Formula	Space group	System	Functional	Remark	Result	measured
Se8Te3O	C2	-	rev-vdW-DF2	doubtful: the cell and its end members may not have kept one structure	energy of mixing ΔE_mix (reference states: Se2Te and Se2O, both in space group C2) 56.57 meV atom⁻¹	-
Ti12RuSi23	P2	-	DFT-LDA	-	D(E) averaged from about 0.4 eV below to about 0.4 eV above EF 0.438 states/eV per atom	-
La2NiGa8	Cmmm	substitutional scandium on the lanthanum site, 1 in 6	mBEEF	doubtful: it includes the strain energy of another functional's geometry	ΔE_sub -0.08 eV	-
La3MnGa3Ge2	P-62m	(10-10) surface, 12.4 Å film	hybrid DFT (HSE06)	not the ground state	calculated energy gap 0.00 eV	-
RbTmO2	R-3m	-	OFR2	-	total magnetic moment per atom 0.50 μ_B/atom	-
Fe5Co6Si	Immm	(001) facet, 5.9 Å film	PBEsol+SOC	-	specific surface energy 2.69 J m-2	-
skippenite (Bi2Se2Te)	R-3m	substitutional aluminum on the bismuth site, 1 in 14	optB86b-vdW	doubtful: it includes the strain energy of another functional's geometry	ΔE_sub -0.53 eV	-
ZrP2S6	P42/m	-	DFT (r2SCAN)	-	length of lattice vector a 6.801 angstrom; unit-cell edge length c 9.548 angstrom	a = 6.682, c = 9.489 Å (single crystal)
Sr2Pd4In3Ga	P-4m2	substitutional yttrium on the strontium site, 1 in 8	DFT (r2SCAN)	-	length of lattice vector a 4.746 angstrom; unit-cell edge length c 9.999 angstrom; average of the 18 shortest interatomic distances from the doping site 3.516 angstrom; per-atom volume change ΔV/V0 -0.883 %	-
LaRu2P2	I4/mmm	(101) facet, 11.3 Å film	DFT (r2SCAN)	-	vacuum work function 4.68 eV	-
Cs2NbSeCl5	I4mm	Br substituting for Se, 1 in 4	DD-RSH-CAM	-	calculated occupied-unoccupied gap 3.504 eV; total spin magnetic moment of the cell 1 μ_B; maximum spin magnetic moment on a single atom 0.813 μ_B	-
Heusler FeCo2Ga	-	substitutional indium on the iron site, 1 in 8	DFT (r2SCAN)	-	D(E) averaged from about 0.4 eV below to about 0.4 eV above EF 0.544 states/eV per atom; degree of spin polarisation around EF -28.01 %; total spin magnetic moment of the cell 37.23 μ_B; maximum spin magnetic moment on a single atom 2.989 μ_B	-
InSiS3	-	ultrathin sheet	DFT (PBEsol)	-	directionally averaged hole effective mass (harmonic mean) 4.106 m_0	-
Ga2SeS	R3m	sheet, 1 layer	rev-vdW-DF2	doubtful	valence band maximum below the vacuum level 6.12 eV	-
NaMgCuF6	P312	neutral copper self-interstitial, 27-atom cell	r²SCAN+rVV10	-	total spin magnetic moment of the cell 5 μ_B; maximum spin magnetic moment on a single atom 1.054 μ_B	-
NiAu4Cu2	I4/mmm	-	WC	doubtful: it includes the strain energy of another functional's geometry	heat of formation 0.04 eV atom⁻¹	-
BaSrAu2As2	I-4m2	-	hybrid DFT (HSE06)	-	D(E) averaged from about 0.4 eV below to about 0.4 eV above EF 0.117 states/eV per atom	-
VCuAl	I4mm	neutral vanadium on the aluminum site, 27-atom cell	HSE12	-	D(E) averaged from about 0.4 eV below to about 0.4 eV above EF 0.372 states/eV per atom	-
kesterite CZTSe	I-4	substitutional platinum on the tin site, 1 in 5	hybrid DFT (HSE06)	doubtful: it includes the strain energy of another functional's geometry	ΔE_sub 2.61 eV	-
BaCoSi2	-	(100)-oriented film, about 10 Å thick (on the ordered crystal's own axes)	hybrid DFT (HSE06)	-	vacuum work function 3.07 eV	-
HfPd4Te5Se5	P3m1	neutral vacancy on the selenium sublattice (site 1 of 5), 45-atom cell, from the pure elements	r²SCAN+rVV10	-	defect formation enthalpy ΔHf 1.09 eV	-
La2SeF2Cl2	R-3m	sheet, 1 layer	r²SCAN+D3(BJ)	-	calculated minimum direct energy gap 3.095 eV	-
Sc4Ru2NiGa	R-3m	neutral scandium on the nickel site, 32-atom cell	vdW-DF3-opt1	-	D(E) averaged from about 0.4 eV below to about 0.4 eV above EF 0.676 states/eV per atom	-
AlB2-type tantalum diboride	-	substitutional calcium on the tantalum site, 1 in 24	HISS	-	D(E) averaged from about 0.4 eV below to about 0.4 eV above EF 0.235 states/eV per atom	-